## monoclinic CdIn2GeSb3As (Cm, monoclinic)
PET-OMat-S+D3(BJ) (machine-learned potential) results
volume: 31.6 Å³ per atom

## orthorhombic CsHO (Cmc21, orthorhombic)
MACE-MPA-0 (machine-learned potential) results
volume: 20.3 Å³ per atom

## monoclinic Cs2Cd2SnTe4 (C2/m, monoclinic), under uniaxial strain of -1% in the [100] direction
MACE-MPA-0 (machine-learned potential) results
volume: 40.1 Å³ per atom

## Rb2SeCl4IBr (I4mm)
PET-MAD-S 1.6 (machine-learned potential) results
volume: 32.0 Å³ per atom

## Pb3SnS4 (R-3m), +2.4% biaxial strain in the (0001) plane
PBEsol results
volume: 25.7 Å³ per atom

## rhombohedral NiSnF6 (R-3, rhombohedral), under uniaxial strain of -1% in the [0001] direction
vdW-DF-C09 results
remark: doubtful: it relaxed to a cell whose proportions differ from the given one's by over 8%
volume: 11.9 Å³ per atom
measured: unstrained NiSnF6 (R-3): volume = 13.18 Å³/atom (diffraction)

## 9R-BaRuO3, under uniaxial strain of -3.6% in the [11-20] direction
r2SCAN+SOC results
volume: 13.5 Å³ per atom
measured: unstrained BaRuO3 (R-3m): volume = 13.78 Å³/atom (diffraction)

## trigonal TiPb2O6 (P-31m, trigonal)
SevenNet-0 (machine-learned potential) results
volume: 12.6 Å³ per atom

## orthorhombic ordered In0.5Ga0.5P0.5As0.5 (Pmm2, orthorhombic), under uniaxial strain of -2.4% in the [001] direction
PBEsol results
volume: 23.8 Å³ per atom

## LiNbO3-type MgSiO3, pressurized to 6 GPa
PET-OMat-S (machine-learned potential) results
volume: 8.4 Å³ per atom
measured: MgSiO3 (Pbca) at ambient pressure: volume = 10.41 Å³/atom (diffraction)

## Nb4C3N (P4/mmm)
MS0 results
volume: 11.0 Å³ per atom

## rhombohedral Sc2SnP (R-3m, rhombohedral)
mBEEF results
volume: 21.6 Å³ per atom